| Compound | Space group | Case | Functional | Remark | Result | lab value |
|---|---|---|---|---|---|---|
| BeO | I4/m, no. 87 | ε_biax = +4.5% in the (001) plane, all other strains zero | PBEsol | - | E_strain 38.24 meV atom⁻¹; ⟨σ∥⟩ (tension positive) 15.66 GPa | - |
| BaFeO3 | Pm-3m | -2.25% biaxial strain in the (001) plane | r²SCAN | - | V/N 12.0 Å3/atom | unstrained BaFeO3 (R3m): volume = 13.08 Å³/atom (293 K, diffraction) |
| LaPtP | P-6m2 | - | PBEsol | - | ρ(300 K) 56.4 uOhm cm | - |
| Si4GeSn3 | P2, no. 3 | - | HSE12s | doubtful | calculated energy band gap 0.24 eV | - |
| Sn2Ni | Fm-3m, no. 225 | - | PBEsol | doubtful: the k-mesh, or the interpolation on it, may be too coarse | electronic density of states near the Fermi level (within about 0.4 eV) 0.443 states/eV per atom | - |
| Al3Co5 | Im-3m, no. 229 | - | r²SCAN | - | V/N 11.4 Å3/atom | - |
| K6H4IBr | C2/m, no. 12 | - | HSE06 | - | calculated energy band gap 4.63 eV | - |
| Ga4Te3Se | Pm, no. 6 | [100]–[010] shear strain: +4.5% | MVS | - | calculated energy band gap 1.15 eV | - |